At the DFT-PBEsol level, monoclinic NaOH (space group P21/m) (+2.25% biaxial strain in the (010) plane) shows a lowest optical phonon frequency at Γ (imaginary shown as negative) of -333.5 cm⁻¹, a mean electronic dielectric constant ε∞ of 2.421 and a n∞ (orientational average) of 1.556. As measured, unstrained NaOH (orthorhombic, Cmcm) has a refractive index of 1.47 (at 589 nm, middle principal value).
At the DFT-PBE level, C2 Fe3 (space group I4/mmm, #139) ((001) in-plane biaxial strain of +1%) shows a cell volume per atom of 9 A^3/atom.
At the PET-OMAD-S+D3(BJ) (machine-learned potential) level, YAl4N5 (space group I4/m) shows a formation energy of -1.4 eV/atom.
According to DFT-PBE, C4 Pb1 Si3 (space group P3m1, #156) (under uniaxial strain of +1.5% in the [11-20] direction) has an energy relative to the unstrained structure of 2.802 meV atom⁻¹ and a uniaxial stress (tension positive) of 4.807 GPa.
At the SevenNet-l3i5 (machine-learned potential) level, Ag1 Cu1 Ga2 Se4 (space group I-4, #82) ((001) in-plane biaxial strain of +1%) shows a cell volume per atom of 24 A^3/atom.
At the DFT-PBE level, a 2D form of Se3 Zr1 (in-plane εxx = εyy = -0.8%) shows an electron affinity of 5.1 eV.
At the DFT-PBEsol level, In1 Sb1 (space group Immm, #71) shows a DOS near EF (about ±0.2 eV) of 0.396 states/eV per atom and a mean magnitude of the group velocity on the Fermi surface of 12.30 10⁵ m/s.
At the revPBE+D3(BJ) level, S3 Sb2 (space group C2/m, #12) (under uniaxial strain of -4.5% in the [100] direction) shows a cell volume per atom of 22 A^3/atom. In experiments on unstrained S3 Sb2 (Pnma), the volume is 24.37 Å³/atom (diffraction).
According to DFT-r2SCAN, MgRuP2 (space group R3m) (at 2 GPa) has a computed bandgap of 0.0 eV.
At the DFT-PBEsol level, Cu1 Ni2 Sn1 (space group Ama2, #40) ((001) in-plane biaxial strain of -1.2%) shows a DOS near EF (about ±0.2 eV) of 0.573 states/eV per atom, an energy relative to the unstrained structure of 3.044 meV atom⁻¹ and a mean in-plane stress σ∥ (positive = tensile) of -3.224 GPa.
At the DFT-PBEsol level, ordered Ge0.5Si0.5O2 (space group Cmmm, #65) shows a directional harmonic mean hole mass ⟨1/mh*⟩⁻¹ of 1.254 m₀.
According to DFT-PBE, Cs2CuInBr6 (space group I4/mmm) (+0.75% biaxial strain in the (110) plane) has an out-of-plane strain normal to (110) of -0.511 %.
At the DFT-HSE06 level, Co1 Ge1 Mg1 O4 (space group Imma, #74) ((010) in-plane biaxial strain of +0.5%) shows a net magnetization of 0.0 Bohr magnetons per atom.
According to Stillinger-Weber (force field), HgZnS2 (space group P63mc) (+2.25% shear strain between [1-100] and [0001]) has an energy relative to the unstrained structure of 0.810 meV atom⁻¹ and a shear stress σs of 0.506 GPa.
According to DFT-PBE, C1 N7 Zr8 (space group C2/m, #12) (under uniaxial strain of +1.2% in the [100] direction) has a computed bandgap of 0.0 eV.
According to PET-MAD-S 1.6 (machine-learned potential), InN (space group F-43m) (-2.4% biaxial strain in the (001) plane, other dimensions held) has an energy relative to the unstrained structure of 17.33 meV atom⁻¹ and a mean in-plane stress σ∥ (positive = tensile) of -7.824 GPa.
According to SevenNet-0 (machine-learned potential), MnNi (space group R-3m) (remark: not the ground state) has a cell volume per atom of 11 A^3/atom. Experimentally, MnNi (P4/mmm) has a volume of 11.89 Å³/atom (diffraction).
At the LAK level, CdO (space group F-43m) (-1.5% biaxial strain in the (001) plane) (remark: doubtful: the differences between the cells may be largely numerical noise or rounding) shows a lowest optical phonon frequency at Γ (imaginary shown as negative) of 343.0 cm⁻¹.
At the DFT-PBE level, As5 Ga3 In4 P2 (space group R3m, #160) ((0001) in-plane biaxial strain of +2.4%) shows an energy relative to the unstrained structure of 10.21 meV atom⁻¹ and a mean in-plane stress σ∥ (positive = tensile) of 2.546 GPa.
According to DFT (LDA), BiSb (space group R3m) (+4.5% uniaxial strain along [0001]) has a ⟨ε⊥⟩ of -1.055 %.
At the MACE-MPA-0 (machine-learned potential) level, Mn6IrPd (space group P-6m2) shows a single-crystal elastic constant C44 of 57.47 GPa, a Poisson's ratio (Hill) of 0.017, an isotropic aggregate VP of 3.934 km/s, a S-wave velocity of the polycrystalline material of 2.757 km/s and a Debye temperature from elastic wave velocities of 384.0 K.
According to DFT-PBE, Ca2 O4 Sn1 (space group Pbam, #55) (under uniaxial strain of -0.5% in the [001] direction) (remark: without LO-TO splitting) has a highest Γ-point phonon frequency of 582 cm⁻¹.
At the DFT-PBEsol level, Al2 C4 Ta3 Ti3 (space group P-3m1, #164) shows a cell parameter a of 3.077 Å, a unit-cell parameter c of 18.61 Å, a mass density of 8.579 g/cc and an avg. NN distance rNN of 2.245 Å.
According to PBE+D4, Al5 Au1 S8 (space group F-43m, #216) has an electron effective mass m* of 0.23 m₀.